Simulation summary

ZrSnS2Se2 [P3m1], +1% uniaxial strain along [1-100]; HSE06@PBE; theoretical lowest direct band-gap energy E_dir: 2.030 eV
Ti2SiGe [C2/m], +1% biaxial strain in the (001) plane; GGA-PBE; electronic density of states near the Fermi level (within about 0.2 eV): 0.595 states/eV per atom; E_strained − E_unstrained: 1.918 meV/atom; average in-plane normal stress (+ tensile, − compressive): 1.961 GPa
vacancy-ordered double perovskite Cs2PdBr6 [Fm-3m]; GGA-PBEsol (remark: without LO-TO splitting); highest-frequency Γ mode without LO–TO splitting: 256 cm⁻¹; vs experimental value: highest zone-centre phonon 255 cm⁻¹ (powder, far-infrared ATR peak)
BiSbS3 [Immm]; GGA-PBEsol; formation energy from the elements: -0.1 eV atom⁻¹
AuHg3O2 [Pmma]; r2SCAN+rVV10; theoretical E_gap: 0.0 eV
LuIn2Si [P4/mmm]; GGA-PBEsol; formation energy from the elements: -0.3 eV atom⁻¹
L12 Pt3In; GGA-PBE; electronic density of states near the Fermi level (within about 0.2 eV): 0.778 states/eV per atom; mean Fermi velocity ⟨v_F⟩: 3.843 10⁵ m/s; isotropic shear modulus μ (Hill approximation): 64.53 GPa; VRH Young's modulus: 174.5 GPa; C11: 257.1 GPa; C12: 166.6 GPa
Sn3Ge2 [P4/mbm], -0.5% uniaxial strain along [110]; revTPSS; electronic density of states near the Fermi level (within about 0.2 eV): 0.478 states/eV per atom
WNb2Mo3Co7 [R3m], +1.5% biaxial strain in the (11-20) plane; GGA-PBEsol; lattice constant c: 25.73 angstrom; calculated density: 10.65 g/cc; average nearest-neighbor distance: 2.479 angstrom; d_min(Co–first shell): 2.329 angstrom; d_max from Co to its first coordination shell: 2.874 angstrom; out-of-plane strain normal to (11-20): -1.052 %
CdZn5S3Se3 [P3m1]; MACE-MPA-0 (machine-learned potential); isotropic shear modulus μ (Hill approximation): 25.58 GPa; VRH Young's modulus: 66.94 GPa; C11: 98.59 GPa; C12: 39.70 GPa; C13: 33.92 GPa; C33: 112.0 GPa
CLYC (Cs2LiYCl6); GGA-PBEsol; electron band mass: 1.22 mₑ
BaLi9Co2 [P6/mmm]; DFT-LDA; magnetic moment per atom: 0.2 μ_B/atom
hexagonal HfB2, +2.4% biaxial strain in the (0001) plane; GGA-PBEsol; minimum optical phonon frequency ω_min at the Γ point (imaginary modes negative): 439.6 cm⁻¹
ScSi2TaO8 [I-4m2], +2% uniaxial strain along [001]; GGA-PBE; strain averaged over the two transverse directions: -0.632 %
PtTe [Fm-3m]; GGA-PBEsol; theoretical E_gap: 0.0 eV; vs experimental value: PtTe (orthorhombic): band gap 0 eV (a metal, no gap)
Nb2CrFe [P4/mmm]; SevenNet-0 (machine-learned potential); formation energy from the elements: -0.1 eV atom⁻¹
Eu2Au6Al3 [R-3c]; PBE+U; formation energy from the elements: -0.7 eV atom⁻¹
ZrPtS4, sheet; GGA-PBEsol (remark: without LO-TO splitting); highest-frequency Γ mode without LO–TO splitting: 335 cm⁻¹
ordered ZnS0.5Se0.5 [P-4m2], -1.5% uniaxial strain along [100]; Stillinger-Weber (force field) (remark: without LO-TO splitting); highest-frequency Γ mode without LO–TO splitting: 443 cm⁻¹
MgO, two-dimensional structure; HSE; theoretical E_gap: 4.9 eV
GaAlWO6 [P-421m]; SCAN; electron band mass: 0.79 mₑ
Mn2PCl [Cm]; HSE; magnetic moment per atom: 0.0 μ_B/atom
ordered Cs0.5Li0.5TaO3 [R3m]; MACE-MPA-0 (machine-learned potential); volume per atom: 14 Å³/atom
ordered Ge0.25Si0.75O2 [Pmmm], -1.5% uniaxial strain along [001], other dimensions held; GGA-PBE; theoretical lowest direct band-gap energy E_dir: 4.153 eV